{"formula": "Ge13Se3", "sg": "Cmcm", "xc": "DFT-HSE06", "computed Eg [eV]": 0.25}
{"formula": "Rb3KSr3Bi(CO3)4SF3", "sg": "Pmm2", "xc": "DFT-HSE06", "computed Eg [eV]": 1.74}
{"formula": "ottemannite Sn2S3", "experiment": "band gap 1.1 eV (single crystal, 300 K, indirect, XPS and IPES)", "xc": "HSE06+D3", "computed Eg [eV]": 1.06}
{"formula": "SrLa2Nb2WO12", "sg": "C2/c", "xc": "DFT-HSE06", "computed Eg [eV]": 5.56}
{"formula": "SiP", "sg": "C2/m", "experiment": "SiP (Cmc21): band gap 1.71 eV", "xc": "DFT-HSE06", "computed Eg [eV]": 0.87}
{"formula": "CuBeAlO3", "sg": "R3m", "xc": "DFT-HSE06", "computed Eg [eV]": 3.78}
{"formula": "Ba3SiO", "sg": "R-3c", "experiment": "Ba3SiO (orthorhombic inverse perovskite, Pnma): band gap 0.62 eV (ceramic, 300 K, diffuse reflectance)", "xc": "DFT-HSE06", "computed Eg [eV]": 0.44}
{"formula": "RbLi2I2Br", "sg": "P-4m2", "xc": "DFT-HSE06", "computed Eg [eV]": 4.87}
{"formula": "AlSi4C4N", "sg": "Cmc21", "xc": "DFT-r2SCAN", "computed Eg [eV]": 2.88}
{"formula": "BeW6O12", "sg": "R3", "xc": "DFT-HSE06", "computed Eg [eV]": 2.80}
{"formula": "LiAlSi7As2", "sg": "C2/m", "xc": "DFT-r2SCAN", "computed Eg [eV]": 0.82}
{"formula": "Pd3SnO8", "sg": "P2/m", "xc": "DFT-HSE06", "computed Eg [eV]": 2.09}
{"formula": "Ca2Ga2O5", "sg": "Ima2", "xc": "DFT-HSE06", "computed Eg [eV]": 4.03}
{"formula": "CsRb2Ta3O6(BO3)2", "sg": "Amm2", "xc": "DFT-HSE06", "computed Eg [eV]": 4.10}
{"formula": "Ruddlesden-Popper Sr2TiO4", "experiment": "band gap 3.33 eV (Ruddlesden-Popper n=1 layered perovskite, tetragonal, powder, UV-Vis diffuse reflectance)", "xc": "G0W0 with spin-orbit coupling", "computed Eg [eV]": 4.06}
{"formula": "cubic YOF", "sg": "F-43m", "experiment": "YOF (R-3m): band gap 7.2 eV (powder)", "xc": "DD-RSH-CAM with spin-orbit coupling", "computed Eg [eV]": 9.36}
{"formula": "MgHfN2", "sg": "R-3m", "xc": "DFT-HSE06", "computed Eg [eV]": 2.18}
{"formula": "Rb2Te2", "sg": "Pbam", "xc": "DFT-HSE06", "computed Eg [eV]": 0.91}
{"formula": "ScHfIrPtSb2", "sg": "P3m1", "xc": "r²SCAN+rVV10", "computed Eg [eV]": 0.79}
{"formula": "Cs2CuNbTe4", "sg": "C2", "xc": "DFT-HSE06", "computed Eg [eV]": 1.61}
{"formula": "NaLaAlSbO6", "sg": "R3", "xc": "DD-r²SCANH with spin-orbit coupling", "computed Eg [eV]": 6.05}
{"formula": "(SF3)(BF4)", "sg": "R3m", "xc": "DFT-HSE06", "computed Eg [eV]": 7.83}
{"formula": "HgTe2", "sg": "P3221", "xc": "DFT-HSE06", "computed Eg [eV]": 1.40}
{"formula": "WTe3O12", "sg": "R-3", "xc": "DFT-HSE06", "computed Eg [eV]": 3.30}
{"formula": "In3Al5O12", "sg": "Ia-3d", "xc": "DFT-r2SCAN", "computed Eg [eV]": 3.26}
{"formula": "BaAgP", "sg": "P6_3/mmc", "xc": "DD-r²SCANH with spin-orbit coupling", "computed Eg [eV]": 0.81}
{"formula": "AgZn2InS4", "sg": "I-4", "experiment": "Ag0.5In0.5ZnS2 (alloy): optical gap 1.95 eV (solid solution of ZnS and AgInS2)", "xc": "DFT-HSE06", "computed Eg [eV]": 2.10}
{"formula": "Zr3Te2Cl6", "sg": "P-3m1", "case": "spin polarization neglected", "xc": "r²SCAN+rVV10", "computed Eg [eV]": 0.00}
{"formula": "Nd3In2Al3O12", "sg": "Ia-3d", "xc": "DFT-HSE06", "remark": "4f levels left out", "computed Eg [eV]": 5.19}
{"formula": "ZnMn3O7", "sg": "P6_3", "xc": "DFT-r2SCAN", "computed Eg [eV]": 1.93}
{"formula": "WB6O12", "sg": "R-3", "xc": "DFT-r2SCAN", "computed Eg [eV]": 3.89}
{"formula": "OF2", "sg": "Aea2", "xc": "r²SCAN0", "computed Eg [eV]": 7.58}